Simulation summary

With HSE06, we obtain for RbMgCl3 in Pm-3m (+0.5% biaxial strain in the (110) plane) a computed bandgap energy of 5.60 eV.

With PBEsol, we obtain for CuAu3Sb8 in C2/m a computed bandgap energy of 0.00 eV.

Calculations on BeH₂ in I4̄2d, No. 122 (under uniaxial strain of -3.6% in the [100] direction) with HSE06 yield a computed bandgap energy of 5.81 eV.

With PBEsol, we obtain for CaTe in P6₃/mmc, No. 194 a computed bandgap energy of 1.48 eV. Experiment gives CaTe (Fm-3m) an optical gap of 4.1 eV.

With DD-PBE0, we obtain for rock-salt BaO in Fm-3m (+1.5% shear strain between [001] and [110]) a computed bandgap energy of 3.94 eV. As measured, unstrained BaO (cubic, Fm-3m) has a band gap of 3.8 eV (300 K).

With LDA, we obtain for YC₂ in P6/mmm, No. 191 a computed bandgap energy of 0.00 eV. Measurements on YC2 (I4/mmm) find a band gap of 0 eV (a metal, no gap).

Calculations on Cu2Ga2Sn in P-3m1 with HSE06 yield a computed bandgap energy of 0.00 eV.

With optB88-vdW, we obtain for TiPt2S2Se4 in P3m1 a computed bandgap energy of 0.00 eV.

Calculations on Cs₃KH₄O₄ in P1, No. 1 with r2SCAN yield a computed bandgap energy of 4.36 eV.

Calculations on SrBiS₂Cl in C2/m, No. 12 (in the CaBiS₂Cl lattice) with DD-RSH-CAM+SOC yield a computed bandgap energy of 2.75 eV.

Calculations on TlGa₃Al₂As₆ in P3m1, No. 156 with PBEsol yield a computed bandgap energy of 0.00 eV.

With optB88-vdW, we obtain for NaIBr₂ in C2/m, No. 12 a computed bandgap energy of 0.69 eV.

Calculations on AgBa2Br5 in C2/c with M06-SX yield a computed bandgap energy of 3.92 eV.

Calculations on Ag₃AuSe₂ in R32, No. 155 (under uniaxial strain of +2% in the [112̄0] direction) with HSE06 yield a computed bandgap energy of 0.63 eV. Measurements on unstrained Ag3AuSe2 (I4132) find a band gap of 0.9 eV (powder, diffuse reflectance).

With HSE06@PBE, we obtain for Li₁₂Bi₃Sb in Pm3̄m, No. 221 a computed bandgap energy of 0.83 eV.

Calculations on Ti₂Nb₂VN₅ in P3m1, No. 156 with HSE06 yield a computed bandgap energy of 0.00 eV.

With r2SCAN, we obtain for Ni₂CrS₄ in I4̄2m, No. 121 a computed bandgap energy of 0.00 eV.

Calculations on Ga₃AlSb₄ in Pm, No. 6 with HSE06 yield a computed bandgap energy of 0.78 eV.

With HSE06, we obtain for CaAg₂Sn₃ in P6/mmm, No. 191 (in the BaAg₂Sn₃ lattice) a computed bandgap energy of 0.00 eV.

With PBEsol, we obtain for ScMnAsO in P4/nmm, No. 129 ((001)-plane biaxial strain: +1%) a computed bandgap energy of 0.00 eV.

With HSE06, we obtain for BaSrZr2O6 in Imm2 a computed bandgap energy of 5.03 eV.

Calculations on AgTaSe3 in Cmcm (on the lattice of AgTaS3) with BEEF-vdW yield a computed bandgap energy of 0.00 eV.

Calculations on MgTiZrPd in Cmm2, No. 35 with r2SCAN+SOC yield a computed bandgap energy of 0.00 eV.

With r2SCAN, we obtain for Al₅Sn in Cmmm, No. 65 a computed bandgap energy of 0.00 eV.